Simulation summary

When lanthanum gallate (Imma) (+0.75% uniaxial deformation along [001]) is calculated with DFT (PBE), the energy relative to the unstrained cell is 0.470 meV/atom and the uniaxial stress, positive in tension is 1.798 GPa.
When HgMg3S2Se2 (P3m1) (-2% biaxial strain in the (11-20) plane) is calculated with DFT (LDA), the volume is 24.5 Å³ per atom.
When CoZnCr<sub>4</sub>O<sub>8</sub> (F-43m) is calculated with DFT (PBEsol) (remark: doubtful: the gap is so narrow that the bands may be crossed or inverted), the calculated band gap is 0.05 eV.
When CuTiF6 (P-1) is calculated with HSEsol, the largest spin moment on one atom is 0.845 μB.
When TiNb<sub>3</sub>Li<sub>4</sub> (Im-3m) ((111) plane strained biaxially by -1%) is calculated with MACE-MPA-0 (machine-learned potential), the volume is 14.6 Å³ per atom.
We ran DFT (PBEsol) on ordered Sc<sub>0.5</sub>Ga<sub>0.5</sub>N (R-3m) (+1.5% uniaxial deformation along [0001]) and found that its hole mass (harmonic mean over directions) is 0.572 m_e.
When InAl3O6 (R3) (+2% biaxial strain in the (0001) plane, other dimensions held) is calculated with HSE06@PBE, the calculated band gap is 5.06 eV.
We ran HSE06@PBE on In<sub>2</sub>GaAl<sub>5</sub>N<sub>8</sub> (P3m1) ((0001) plane strained biaxially by +1.6%) and found that its calculated smallest direct gap is 2.069 eV.
We ran vdW-DF-C09 on SnMoS<sub>4</sub> (P-6m2) ((0001) plane strained biaxially by -1.2%) and found that its calculated band gap is 0.00 eV.
When Ga<sub>2</sub>Al<sub>2</sub>Sb<sub>3</sub>As (C2) is calculated with PET-OMat-S (machine-learned potential), the formation energy is -0.20 eV per atom.
We ran GLLB-SC on a two-dimensional structure of Ba<sub>2</sub>SnGeSe<sub>4</sub> (constrained to the Ba<sub>2</sub>SnGeS<sub>4</sub> lattice) and found that its calculated smallest direct gap is 0.268 eV.
We ran SevenNet-0 (machine-learned potential) on NiGa<sub>2</sub>Se<sub>4</sub> (I-42m) ((001) plane strained biaxially by +0.5%) and found that its volume is 24.1 Å³ per atom.
We ran PET-OMAD-S (machine-learned potential) on Ru5NiGe3Si3 (Imm2) (+1.6% uniaxial strain along [010]) and found that its volume is 12.8 Å³ per atom.
We ran DFT (PBE) on Pb<sub>2</sub>HfZrO<sub>6</sub> (R3m) and found that its elastic constant C33 is 182.0 GPa and its elastic constant C44 is 44.99 GPa.
When PbVH<sub>8</sub> (Amm2) is calculated with DFT (r2SCAN) (remark: not the ground state; doubtful: it includes the strain energy of another functional's geometry), the formation energy is 0.33 eV per atom.
We ran DFT (PBE) on ordered NbAs<sub>0.25</sub>P<sub>0.75</sub> (C2) (+1.2% uniaxial deformation along [010]) and found that its lattice constant a is 4.764 Å, its lattice constant b is 11.64 Å, its lattice constant c is 4.764 Å, its density is 6.780 g/cm³, its mean distance to the nearest neighbour is 2.554 Å and its shortest distance from P to its first shell of neighbours is 2.540 Å.
When Rb4SeS4 (P-43m) (+1.5% shear strain between [110] and [001]) is calculated with HSE06@PBE, the calculated smallest direct gap is 1.871 eV.
We ran MS2 on lanthanum hexaboride (Pm-3m) and found that its density of states within about 0.2 eV of the Fermi level is 0.126 states/eV per atom.
When a two-dimensional structure of arsenic tritelluride (both in-plane lattice constants changed by +1.6%) is calculated with DFT (PBEsol), the electron affinity is 4.37 eV.
We ran DFT (LDA) on AuInBr4 (P3m1) and found that its calculated band gap is 0.00 eV.
We ran PBE+U on Cs<sub>2</sub>V<sub>6</sub>O<sub>13</sub> (C2/m) and found that its largest spin moment on one atom is 1.060 μB.
When monoclinic titanium monoxide is calculated with revPBE (remark: doubtful: it includes the strain energy of another functional's geometry), the formation energy is -2.32 eV per atom. Experiment gives it a formation enthalpy of -519.61 kJ/mol (s-A (low-temperature), 298 K).
We ran HSE06@PBE on YGe<sub>2</sub>SbTe<sub>5</sub> (P3m1) (at 2 gigapascals) and found that its calculated band gap is 0.63 eV.
When AlIn<sub>5</sub>As<sub>6</sub> (Cm) (-3% uniaxial deformation along [010]) is calculated with DFT (PBEsol), the volume is 26.8 Å³ per atom.
When PdAuBi<sub>8</sub> (C222) (-1.5% uniaxial deformation along [010]) is calculated with DFT (PBEsol), the density of states within about 0.2 eV of the Fermi level is 0.570 states/eV per atom, the energy relative to the unstrained cell is 1.184 meV/atom and the uniaxial stress, positive in tension is -0.794 GPa.
We ran AM05 on Ba<sub>2</sub>SrTi<sub>3</sub>O<sub>9</sub> (Cmm2) ((010) plane strained biaxially by -3.6%) and found that its calculated smallest direct gap is 1.612 eV.
When Ag (Im-3m) is calculated with revPBE, the density of states within about 0.2 eV of the Fermi level is 0.284 states/eV per atom and the mean Fermi velocity is 14.04 10⁵ m/s.
We ran PET-MAD-S 1.6 (machine-learned potential) on CdBi<sub>2</sub> (I4<sub>1</sub>22) and found that its volume is 35.2 Å³ per atom.
When a sheet of PtS2 is calculated with DFT (LDA), the electron affinity is 4.76 eV.
When Ni<sub>7</sub>AuIn<sub>4</sub> (P2/m) (sheared by +4.5% between the [100] and [010] axes) is calculated with DFT (PBEsol), the density of states within about 0.4 eV of the Fermi level is 0.700 states/eV per atom, the energy relative to the unstrained cell is 3.347 meV/atom and the shear stress is 1.620 GPa.
When Cr<sub>2</sub>Br<sub>5</sub> (C2/c) is calculated with DFT (PBE) (remark: doubtful: the gap is so narrow that the bands may be inverted), the hole mass (harmonic mean over directions) is 1.579 m_e.
We ran DFT (r2SCAN) on cubic BTO (Pm-3m) (-1.5% uniaxial deformation along [111]) and found that its volume is 12.8 Å³ per atom. In the lab, unstrained BaTiO3 (Pm-3m) shows a volume of 12.86 Å³/atom (diffraction).